Simulation summary

Compound  Symmetry  Case  experimental value  Functional  Result
Be2(PO4)I  R-3, No. 148  -  -  r2SCAN meta-GGA  E_f -2.24 eV atom⁻¹
ZrGa2  Imma, No. 74  -  -  r2SCAN meta-GGA  calculated density 7.33 g/cm3; cohesive energy (E_coh) 4.43 eV atom⁻¹; N(EF) 0.149 per eV per atom
BaPb2O5  C2/c, No. 15  -  -  HSE06 hybrid DFT  calculated minimum vertical gap between the valence and conduction bands 1.88 eV
Ir3In2GaB  Amm2  -  -  r2SCAN meta-GGA  calculated density 13.21 g/cm3; energy above the lowest-energy combination of other phases 27 meV atom⁻¹; cohesive energy (E_coh) 5.35 eV atom⁻¹; N(EF) 0.25 per eV per atom
MoSe2: monolayer MoSe2 with 1 C, 1 O and 1 H added, and 1 Se removed, structure 3e0b6e  -  -  -  Ours   (PBEsol)  E − E_start 0.67 eV
TiIr2Be2 (001) surface  I4/mmm, No. 139  -  -  RPBE  RPBE ΔE_ads(*N) -0.32 eV; RPBE ΔE_ads(*O) -0.54 eV; RPBE adsorption energy of N relative to that of O 0.22 eV
Heusler Ni2TaAl (110) surface  -  without spin polarization  -  r2SCAN meta-GGA  surface energy per unit area 2.20 J m⁻²
tetragonal lead tin fluoride  -  -  density 6.57 g/cm³ (tetragonal, X-ray density)  r2SCAN+rVV10  calculated density 7.12 g/cm3; energy above the lowest-energy combination of other phases -6 meV atom⁻¹; cohesive energy (E_coh) 4.21 eV atom⁻¹
WS2 with Ta impurities at 10^20.54 cm⁻³, grown at 1100 °C under conditions corresponding to 0.6 on a scale from anion-poor (0) to anion-rich (1)  -  -  -  HSE06 with charged-cell correction  acceptor level EA 0.189 eV
1.4-micron Al2GaInP4 layer with 3E16/cm³ doping  -  -  -  golden-rule ionisation rates on PBE orbitals with energies matched to HSE06  electron impact ionization threshold 3.58 eV
HgSnF6  R-3  -  -  r2SCAN+rVV10  calculated density 6.20 g/cm3; energy above the lowest-energy combination of other phases -23 meV atom⁻¹; cohesive energy (E_coh) 3.52 eV atom⁻¹
PbCl2  P-3m1  -  PbCl2 (Pnma): volume 25.91 Å³/atom (diffraction)  HSE06+D3  volume per atom 30.2 Å³/atom
KPt4Ga4  I4/m  -  -  r2SCAN+rVV10  magnetic moment 0.00 μB per atom
LiAl3O(BO4)(BO3)  P2_1/m, No. 11  -  -  r2SCAN meta-GGA  E_f -2.96 eV atom⁻¹
Ag11Sb  R-3m, No. 166  -  -  r2SCAN meta-GGA  magnetic moment 0.00 μB per atom
CaMg2Cl6  P-31m  -  -  r2SCAN+rVV10  calculated density 2.31 g/cm3; energy above the lowest-energy combination of other phases 27 meV atom⁻¹; cohesive energy (E_coh) 3.92 eV atom⁻¹
Rb2AgSbCl6  P2_1/c, No. 14  -  -  HSE06 hybrid DFT  calculated minimum vertical gap between the valence and conduction bands 3.84 eV
MgAl2Se4 (0001) surface  R-3m, No. 166  -  -  r2SCAN+rVV10  VBM depth below vacuum (semi-local functional) 5.22 eV; CBM depth below vacuum (semi-local functional) 3.30 eV
Ca3Ni8Ag  R-3m  species: H2 O2  -  r2SCAN meta-GGA  energy released on H2 uptake 1.60 eV per molecule; first-step H2 uptake by mass 0.09 %; energy released on O2 uptake 11.98 eV per molecule; first-step O2 uptake by mass 1.4 %
WIr2  Cmcm  -  -  r2SCAN meta-GGA  magnetic moment 0.00 μB per atom
SiC: 4H-SiC with 2 N added and 3 C removed, in charge state +2, structure d0c55e  -  -  -  Ours   (PBEsol)  E − E_start 0.30 eV
KZr3Se4 (0001) surface  P-6m2, No. 187  -  -  r2SCAN meta-GGA  surface energy per unit area 0.53 J m⁻²
ThTeF2  Pmmn, No. 59  gap: HSE06, wavelength: 589, thickness: 500  -  PBE with spin-orbit coupling, by independent particles and with the shift to HSE06's gap, at long wavelengths  zero-frequency IPA refractive index n(0) including spin–orbit interaction 2.72; static birefringence Δn (IPA, with SOC) 0.358
Zr2Ir2Zn  Immm  (001) surface  -  r2SCAN meta-GGA  workfunction 3.23 eV
HgSnAs2  I-42d, No. 122  -  -  HSE06 hybrid DFT  calculated energy band gap 0.00 eV
ordered Rb0.25K0.75Se  C2, No. 5  -  -  r2SCAN with spin-orbit coupling  valence-band-edge valley splitting calculated with r²SCAN 0.000 meV
CuZnS2 (101) surface  P-4m2, No. 115  -  -  r2SCAN meta-GGA  surface energy per unit area 0.60 J m⁻²
ZrN/HfO2 (2.3 nm)/SiO2 (0.7 nm) gate stack with 1 Ti in the cap plane, 3 vacancies in the oxygen plane, 4 vacancies in the contact plane and 2 O in the second plane  -  -  -  Ours   (LDA)  gate voltage at threshold -0.108 V; log₁₀(J_gate) -4.20 A/cm²; effective metal work function 4.10 eV; interface separation work (W_sep) 7.65 J m⁻²
neutral OV center in 3C-SiC under (0, 0, −1)% strain  -  -  -  ΔSCF r2SCAN with transition dipole from the orbitals  radiative lifetime τ_rad 27.6 ns
Cs2PtI4  P4/mmm, No. 123  -  -  the study of doping limits (r2SCAN+rVV10, against HSE06's band edges)  p-type pinning energy relative to the VBM 0.47 eV; EC − EF at the n-type doping limit 0.98 eV; lower of the n-type and p-type doping limits 0.47 eV
ThNiSbN  P4/nmm, No. 129  -  -  r2SCAN meta-GGA  volume per atom 19.1 Å³/atom
CAN-type GeO2 at 320 K and 6 bar  -  -  -  PBE-D3(BJ)  excess energy over the quartz structure 13.0 kJ/mol per T